First-principles data

NaCl-type zirconium monoarsenide, neutral O interstitial (O(i)), 32-atom simulation cell; DFT-LDA; D(E) averaged from about 0.4 eV below to about 0.4 eV above E_F: 0.539 states/eV per atom
NaSbSeTe (Pmn21), two-dimensional crystal, thickness of 2 layers; PBE+D3(BJ); energy of cleavage: 0.5 J m⁻²
TiNbAl6 (C2/m), Zn substituting for Al (next to 8 Al, 1 Nb and 3 Ti), 1 in 18; GGA-PBE; D(E) averaged from about 0.4 eV below to about 0.4 eV above E_F: 0.355 states/eV per atom
monoclinic zirconium(IV) oxide (001), d_slab = 10.6 Å; HSE06@PBE; calculated E_g: 5.8 eV [measured: bulk ZrO2 (P21/c): band gap = 5.5 eV]
HfTaS2Se2 (P2/m); PBE+D3(BJ); volume: 21 Å³ per atom
rutile MnF2 (P42/mnm), (001) surface, 8.3 Å film; WC (remark: not the ground state); electron affinity χ: 2.9 eV
Hf2Nb2C2PN (I4/mmm); vdW-DF-cx; calculated E_g: 0.0 eV
alpha-cristobalite silicon(IV) oxide (001), d_slab = 12.0 Å; DFT-LDA; electron affinity χ: 4.5 eV [measured: SiO2 (amorphous): electron affinity = 0.9 eV (300 K, approximate)]
GeSc2SeTe3 (010) (Imm2), d_slab = 8.8 Å; revPBE (remark: doubtful: it includes the strain energy of another functional's geometry); specific surface energy: 0.2 J m⁻²
Al4P2AsSb (R3m); HSE; calculated E_g (direct): 1.446 eV
KAgO2 (P21/c); GGA-PBEsol; shear sound speed (polycrystalline): 2.377 km s⁻¹; Debye characteristic temperature from elastic data: 320.6 K
CoPtNi (P3m1); GGA-PBEsol; D(E) averaged from about 0.4 eV below to about 0.4 eV above E_F: 1.187 states/eV per atom; spin polarization near the Fermi level: -64.25 %; largest atomic spin magnetic moment: 1.811 μB
CoFe (Cmmm), (010) surface, 6.0 Å film; EAM (force field); specific surface energy: 1.8 J m⁻²
MoSeTe (C2/m), two-dimensional crystal, 1L; optB86b-vdW (remark: doubtful: it includes the strain energy of another functional's geometry); formation energy per atom: -0.4 eV atom⁻¹
Hf2RuNi (P4/mmm); GGA-PBE (remark: without LO-TO splitting); highest optical phonon frequency at Γ: 182 1/cm
phenacite-type trigermanium tetranitride; PET-MAD-S 1.6 (machine-learned potential); volume: 12 Å³ per atom
PdAu4Cu3Sn4 (C2/m); DFT-LDA; D(E) averaged from about 0.4 eV below to about 0.4 eV above E_F: 0.331 states/eV per atom
Ge2SSe (Pmn21), neutral antisite S on the Se sublattice (S(Se)), 32-atom simulation cell; rev-vdW-DF2; mean outward displacement of first-shell atoms from the defect site: -0.083 angstrom; maximum displacement of a host atom from its unrelaxed position: 0.086 angstrom
TaNb2N3 (R32), neutral vacant Ta site (Va(Ta)), -1% biaxial (0001) strain, 24-atom supercell, elemental reference states; GGA-PBEsol; formation energy E_f: 3.8 eV
Sc3CoC4 (100) (Immm), d_slab = 5.1 Å; GGA-PBEsol; specific surface energy: 2.5 J m⁻²
zincblende cadmium monosulfide (110) (F-43m), d_slab = 12.6 Å; MACE-MPA-0 (machine-learned potential); specific surface energy: 0.3 J m⁻²
Pd5Cu2 (100) (C2/m), d_slab = 5.5 Å; MEAM (force field); specific surface energy: 1.3 J m⁻²
HfZrSi2S2 (Imma); PET-MAD-S 1.6+D3(BJ) (machine-learned potential); shear sound speed (polycrystalline): 3.704 km s⁻¹; Debye characteristic temperature from elastic data: 478.9 K
Si2GeSn (R3m), (11-20) surface, 8.2 Å film, hydrogen-capped; GGA-PBEsol; electron affinity χ: 3.5 eV
TaMoN2 (P-3m1); PET-OMat-S (machine-learned potential); formation energy per atom: -0.7 eV atom⁻¹
delafossite AgInO2 (R-3m), Ge substituting for In, 1 in 7; DFT-LDA (remark: doubtful: it includes the strain energy of another functional's geometry); ΔE_sub: -0.1 eV
CsRbI2 (P4/mmm); GGA-PBEsol; calculated widest band gap in the vicinity of the Fermi level: 3.442 eV; calculated energy gap between occupied and unoccupied states: 3.442 eV
InCu7O4 (C2/m), neutral antisite In on the Cu sublattice (In(Cu)) (site 2 of 4), 36-atom supercell, elemental reference states; optB88-vdW (remark: doubtful: it includes the strain energy of another functional's geometry); formation energy E_f: 0.1 eV
cubic manganese hexafluorozirconate (Fm-3m); GGA-PBE; largest atomic spin magnetic moment: 4.917 μB
corderoite (Hg3S2Cl2) (I213), Se substituting for S, 1 in 8; r²SCAN; ΔE_sub: -0.1 eV
hcp elemental cadmium (0001) (P63/mmc), d_slab = 13.2 Å; PBEsol+D3(BJ) (remark: doubtful); D(E) averaged from about 0.2 eV below to about 0.2 eV above E_F: 0.261 states/eV per atom
AlGaN2 (P4/mmm); GW (G0W0 from PBE); calculated E_g: 2.4 eV